Simulation summary

| formula | symmetry | case | measured | theory | remark | calculated band gap [eV] |
|---|---|---|---|---|---|---|
| CrAu3 | Pm-3m | - | - | HSE | - | 0.0 |
| Fe₃Se | Cmcm | - | - | r²SCAN | - | 0.0 |
| Cd₃S₂Te | Cm | biaxially strained by +4.5% in the (001) plane | - | HSE | - | 1.4 |
| Sc2Te3 | Fddd | +3.6% shear strain between [100] and [001] | - | r²SCAN | - | 0.3 |
| AgBrCuI | P3m1 | - | - | HSE | - | 2.1 |
| Mo₂Nb₂SeTe₇ | P3m1 | - | - | HSEsol | - | 0.0 |
| Ca₂I₆Sn | R3̄m | - | - | PBE0 | - | 3.4 |
| C2H6I5SeTa | Cmc21 | - | - | rVV10 | - | 1.1 |
| La4Se3 | R-3m | - | - | HSE | - | 0.0 |
| C₂₀H₁₇N₃O₃ | P1 | at a pressure of 4 GPa | - | rVV10 | doubtful: the cell isn't fully relaxed | 2.8 |
| N₆Sc₈Zr | R3̄ | at a pressure of 4.5 GPa | - | HSE12s | - | 0.0 |
| Hf₃Si | I4̄ | - | - | HSE | - | 0.0 |
| Ga₂InSe₂Te | - | 2D slab | - | SCAN | - | 1.5 |
| Ru3Ir2Ni2 | R-3m | +2% biaxial strain in the (10-10) plane, other dimensions held | - | GGA-PBEsol | - | 0.0 |
| PdSi₂V₂ | P4/mbm | biaxially strained by -2.25% in the (001) plane | - | MGGAC | - | 0.0 |
| Y₂Se₃ (yttrium(III) selenide) | R3̄ | - | - | WC | - | 1.8 |
| Cd₂MgTe₃ | C222 | C222 site ordering, fraction of unlike pairs = 13% | - | GGA-PBEsol | - | 0.6 |
| Br₃Cd₃Sb | Pm3̄m | (111) plane strained biaxially by -3.6%, remaining dimensions unchanged | - | HSE | - | 0.0 |
| OSiY | R3̄m | - | - | GW (G0W0@r2SCAN) | - | 1.2 |
| O₇PbSi₂Zr | C2 | - | - | evGW0@PBEsol | - | 5.5 |
| Mn3Hg3S4Te2 | P3m1 | on the lattice of Zn3Hg3S4Te2 | - | HSE | - | 0.0 |
| C₂₆H₁₀N₄ | P1̄ | at a pressure of 6 GPa | - | HSE06+D3(BJ) | doubtful: differences from other cells or methods may come from unequal k-meshes, smearings or other settings | 0.8 |
| CdFeSn₅ | Ama2 | - | - | SCAN | - | 0.0 |
| As₂O₃ (arsenic trioxide) | P2₁/m | - | As2O3 (phase not stated): band gap = 4.0 eV (approximate value) | MN12-SX | - | 5.0 |
| α-vanadium pentoxide | Pmmn | - | optical gap = 2.38 eV (orthorhombic layered (Pmmn), optical reflectance) | vdW-DF-cx | - | 2.0 |
| MnNi₂P | P4/mmm | - | - | SOGGA11 | - | 0.0 |
| As₂SbSc₄Se | P2/m | biaxially strained by +3.6% in the (001) plane | - | DFT-LDA | - | 0.0 |
| SeTeW | P1 | - | - | DFT-LDA | - | 0.0 |
| CS₂ (carbon disulfide) | Cmce | at a pressure of 2 GPa | - | r2SCAN-L | - | 2.8 |
| NiO₂Rb₃ | P4₂/mnm | +2.25% strain along the [110] axis, no transverse cell relaxation | - | GGA-PBEsol | - | 0.0 |
| AlInS₂ | Cm | constrained to the InAlSe₂ lattice | - | sX-LDA | - | 1.7 |
| CoPt₆Rh₂Sc₃ | C2/m | - | - | DFT-LDA | - | 0.0 |